First-principles data

Q: What does DFT-HSE06 give for USbTe [P4/nmm]?
A: The net moment is 0.92 μB/atom.
Measurements on USbTe (P4/nmm) find a saturation moment per atom of 0.64 μB (5 K, spontaneous moment from easy-axis magnetisation).

Q: What does DFT (LDA) give for MnAu3Ga [P21/m] (spins alternating (010) planes)?
A: The net moment is 0.00 μB/atom.